DFT results

Q: What does GGA-PBEsol give for HfTiMnPt (P4mm)?
A: The mean atomic volume is 15 Å3/atom.

Task: estimate the HSE06 result for MgAl4As4Se (R3m).
Answer: mean atomic volume 24 Å3/atom

Task: estimate the GGA-PBEsol result for In3As2 (R-3m).
Answer: mean atomic volume 24 Å3/atom

Q: What does optPBE-vdW give for Al2In (C2/m)?
A: The mean atomic volume is 21 Å3/atom.

Q: What does r²SCAN give for SrCdOTe (P6_3mc)?
A: The mean atomic volume is 26 Å3/atom.

Q: What does r²SCAN give for ScInAl2N4 (R-3m) (-1.2% biaxial strain in the (0001) plane)?
A: The mean atomic volume is 10 Å3/atom.

Q: What does SCAN+rVV10 give for In3AlP3As (Amm2) (+1.2% biaxial strain parallel to (010))?
A: The mean atomic volume is 25 Å3/atom.

Q: What does r²SCAN give for TiRhCuGa (F-43m) (+2.4% biaxial strain parallel to (111))?
A: The mean atomic volume is 14 Å3/atom.

Task: estimate the SevenNet-l3i5 (machine-learned potential) result for InAl3P3As (Pmm2) (-0.75% biaxial strain parallel to (001)).
Answer: mean atomic volume 23 Å3/atom

Q: What does r²SCAN give for MgZnHgO3 (P2/m) ([001] axis strained uniaxially by +2%)?
A: The mean atomic volume is 12 Å3/atom.

Task: estimate the HSE06 result for Al (R-3m).
Answer: mean atomic volume 23 Å3/atom
Experiment gives Al (Fm-3m) a volume of 16.41 Å³/atom (diffraction).

Task: estimate the vdW-DF-C09 result for SrPtGa (P-6m2).
Answer: mean atomic volume 23 Å3/atom

Q: What does GGA-PBEsol give for BaBiBS4 (C2/m)?
A: The mean atomic volume is 24 Å3/atom.
When it is measured, the volume is 24.76 Å³/atom (293 K, diffraction).

Q: What does vdW-DF3-opt1 give for MgYAlSi2 (P3m1)?
A: The mean atomic volume is 21 Å3/atom.

Task: estimate the GGA-PBEsol result for RbMg4P2As (P4/mmm).
Answer: mean atomic volume 25 Å3/atom

Task: estimate the PET-OMAD-S (machine-learned potential) result for SrO2 (strontium peroxide) (C2/c) (at 7.5 GPa).
Answer: mean atomic volume 13 Å3/atom
As measured, SrO2 (I4/mmm) at ambient pressure has a volume of 13.76 Å³/atom (diffraction).